Computed values

Crystal; Symmetry; System; Method; Remark; Result; measured
Mn12Ge5; I4/m; wavelength: 633, thickness: 10; r2SCAN; -; "least plasma energy over polarisations 1.65 eV; ratio of the second-greatest to the greatest of the three principal plasma energies 0.62; reflectance at 633 nm 51 %; plasmonic quality −ε1/ε2 at 633 nm 0.00; lightness L* 75; redness a* 0.00"; -
Cu7Pd6; P63/mmc; -; Meep, on r2SCAN; -; "wire-grid extinction ratio at 365 nm 28.1 dB; wire-grid transmittance at 365 nm 68 %"; -
ullmannite-type IrSbS; -; -; r2SCAN; -; energy of formation -0.59 eV/atom; -
CuPdLaSi2; I-4m2; -; r2SCAN; -; "density 6.84 g/cm³; energy above competing phases 0 meV/atom; cohesive energy 5.04 eV/atom; states at Fermi level 0.36 per eV per atom"; -
PdAl; P213; (201) surface; r2SCAN; -; work function 4.77 eV; -
W2Sr3O9; C2/c; -; HSE06; without LO-TO splitting; top optical phonon 917 cm-1; -
RuP3; P-1; -; HSE06; -; net moment 0.00 μB/atom; -
SnTi2O6; P-31m; -; r2SCAN; -; net moment 0.00 μB/atom; -
Ni2V2O7; P21/c; -; Boltzmann equation in r2SCAN; -; "share of the lattice thermal conductivity that is tunnelling between modes at 300 K by the Boltzmann equation in r2SCAN 5.44 %; mean width of the phonons, as a share of their frequency, at 300 K by the Boltzmann equation in r2SCAN 1.41 %"; -
KTiPSe5; C2/m; -; AMSET without the carriers' screening of phonons (r2SCAN's bands fitted to HSE06's, with spin-orbit coupling); -; "share of polar phonons in the pure crystal's scattering of holes at 600 K 96 %; ratio of the best axis's peak power factor with holes at 600 K by AMSET to the worst axis's at that doping 2.8; peak power factor with holes at 600 K by AMSET along the best axis 4.6 μW/(cm K²); conductivity with 10¹⁹ holes per cm³ at 600 K by AMSET 2 S/cm; mobility with 10¹⁹ holes per cm³ at 600 K by AMSET 1 cm²/(V s)"; -
AlSc3O6; Cmc21; -; Boltzmann equation in r2SCAN; -; "share of the lattice thermal conductivity that is tunnelling between modes at 300 K by the Boltzmann equation in r2SCAN 17.62 %; ratio of the best direction's lattice thermal conductivity to the worst's at 300 K by the Boltzmann equation in r2SCAN 1.77; lattice thermal conductivity in r2SCAN at 300 K in the worst direction 3.19 W/(m K); mean width of the phonons, as a share of their frequency, at 300 K by the Boltzmann equation in r2SCAN 2.38 %; mean lattice thermal conductivity at 300 K by the Boltzmann equation in r2SCAN 4.49 W/(m K)"; -
Tm2TeO6; P42/mnm; -; HSE06; 4f levels left out; calculated band gap 4.69 eV; -
CoBa3N3; P63/m; -; r2SCAN; -; "density 5.34 g/cm³; energy above competing phases -12 meV/atom; cohesive energy 4.22 eV/atom; states at Fermi level 0.15 per eV per atom"; -
Ag4TeS5; I4/m; (112) face; r2SCAN+rVV10; -; work function 5.36 eV; -
Nd4Cu2O7; C2/m; (201) surface; r2SCAN+U; -; surface energy 0.93 J/m2; -
CaHfB2O6; R-3; -; HSE06; -; "calculated least direct gap 6.97 eV; calculated band gap with spin-orbit coupling 6.96 eV; density 4.93 g/cm³; energy above competing phases -2 meV/atom"; -
AlIn4Zr5; P4/mmm; -; r2SCAN; -; "density 7.31 g/cm³; energy above competing phases 11 meV/atom; cohesive energy 4.61 eV/atom; states at Fermi level 0.58 per eV per atom"; -
barium pentatitanate (BaTi5O11); P21/c; -; r2SCANh; without LO-TO splitting; top optical phonon 859 cm-1; -
GdTlK2I6; C2; -; HSE06; -; "calculated least direct gap 3.99 eV; calculated band gap with spin-orbit coupling 3.56 eV"; -
orthorhombic praseodymium orthogallate; -; -; HSE06; 4f levels left out; calculated least direct gap 5.60 eV; -
Tm2CuO4; Cmce; -; r2SCAN+U; -; energy of formation -3.14 eV/atom; -
CuSb3; R-3m; (10-17) face; r2SCAN+rVV10; -; work function 4.47 eV; -
Mo3ThK2O12; C2/c; -; r2SCAN; -; volume 15.4 Å³/atom; volume = 15.38 Å³/atom (293 K, diffraction)
Bi4MgO9; P2/c; -; HSE06; -; volume 14.3 Å³/atom; -